How well do first-principles methods describe TaC2H6TeCl5 (Cmc21)?

### Volume
| source | value | notes |
|---|---|---|
| HSE06+D3(BJ) | 17.24 Å³/atom | calculated |
| r²SCAN+rVV10 | 17.3 Å³/atom | calculated |
| SevenNet-0+D3(BJ) (machine-learned potential) | 17.45 Å³/atom | calculated |
| HSE06+D3 | 18.51 Å³/atom | calculated |
| r²SCAN+D3(BJ) | 17.53 Å³/atom | calculated |
| rVV10 | 17.34 Å³/atom | calculated |
| MACE-MPA-0+D3(BJ) (machine-learned potential) | 18.06 Å³/atom | calculated |
| lab | 17.25 Å³/atom | 100 K, diffraction |